First-principles data

[GGA-PBEsol] wurtzite InP [P63mc], +3.6% uniaxial strain along [0001], other dimensions held: calculated band gap E_g = 0.30 eV; vs experiment: InP (P63mc): band gap = 1.42 eV (nanostructure, 300 K, photoluminescence)
[r²SCAN] Ni3SeO6 [R3] (remark: not the ground state; doubtful: the gap is so narrow that the bands may be inverted): hole effective mass (harmonic mean over directions) = 2.008 m0